{"compound": "rhombohedral CsBrF2", "space_group": "R-3m", "method": "OFR2", "volume [Å³ per atom]": 23}
{"compound": "tetragonal CaWSe2O2", "space_group": "I41", "method": "DFT-r2SCAN", "mean electron mass [electron masses]": 0.80}
{"compound": "rhombohedral WSSe", "space_group": "R3m", "system": "at p = 6 GPa", "method": "rev-vdW-DF2", "computed smallest direct gap [eV]": 1.922, "experiment": "WSSe (alloy, P63/mmc): optical gap 1.77 eV (1 layer, micro-photoluminescence peak)"}
{"compound": "monoclinic Cs2BaCaZnSe4", "space_group": "Cm", "system": "(010) in-plane biaxial strain of +3%", "method": "DFT-r2SCAN", "lowest optical phonon at the zone centre (negative if imaginary) [cm⁻¹]": 24.34, "mean electronic relative permittivity": 3.983, "long-wavelength refractive index (mean over directions)": 1.996}
{"compound": "hexagonal Li2Ag2SeTe", "space_group": "P-6m2", "method": "N12", "remark": "without LO-TO splitting", "top optical phonon [cm⁻¹]": 309}
{"compound": "rhombohedral ScTiP2", "space_group": "R-3m", "system": "at p = 10 GPa", "method": "r²SCAN+D3(BJ)", "computed band gap [eV]": 0.0}
{"compound": "orthorhombic BeCdPo2", "space_group": "Pmn21", "method": "HISS+SOC", "mean electron mass [electron masses]": 0.04}
{"compound": "trigonal In2AlAsSb2", "space_group": "P3m1", "system": "(0001) in-plane biaxial strain of +1%", "method": "PET-OMat-S (machine-learned potential)", "volume [Å³ per atom]": 32}